Calculated properties

NbRu2Fe (P4/mmm), (110) surface, 6.6 Å film; mBEEF; work function 4.70 eV
tetragonal TaCu$_2$Zn$_3$(110) slab (P4/mmm, no. 123), d$_{slab}$ = 4.0 Å; r2SCAN+SOC; work function 4.37 eV
A15 Fe; GGA-PBEsol; calculated band gap 0.00 eV; vs measured: Fe (Im-3m): band gap = 0 eV (a metal, no gap)
BaMn2Bi2 (I4/mmm), (101) surface, 8.6 Å film; HSE06 hybrid DFT (remark: not the ground state); net moment 1.87 μB/atom
tetragonal Y$_3$Ru$_2$In (P4/mmm, no. 123), $\mathrm{Pb_{In}}$ center, 1/4 substitution; r2SCAN meta-GGA; density of states within about 0.4 eV of the Fermi level 0.480 states/eV per atom
wurtzite InAs; GGA-PBEsol; volume 28.2 Å³/atom; vs measured: InAs (F-43m): volume = 27.79 Å³/atom (diffraction)
triclinic Y$_5$Sc$_4$In$_4$ (P$\bar{1}$, no. 2); r2SCAN meta-GGA; lattice constant a 4.750 Å; lattice constant b 8.987 Å; lattice constant c 8.987 Å
orthorhombic RbAuS$_2$(100) slab (Cmcm, no. 63), d$_{slab}$ = 8.5 Å; r2SCAN meta-GGA; surface energy 0.19 J/m2
H2Cd2O3, neutral O vacancy (6-fold site) in a sheet, 28-atom cell, from the pure elements; r2SCAN+D4; defect formation energy 3.65 eV
trigonal CsKNaP (P$\bar{3}$m1, no. 164), neutral $\mathrm{V_{K}}$ center, calculated in a cell of 32 atoms; r2SCAN meta-GGA; mean outward shift of the defect site's first shell of neighbours -0.135 Å; largest shift of a host atom 0.387 Å
GaCl (C2/m); r2SCAN+D3(BJ); calculated band gap 0.80 eV
monoclinic Ga$_4$Al$_4$N$_7$P (Pm, no. 6); HSE06 hybrid DFT; calculated gap between filled and empty levels 0.731 eV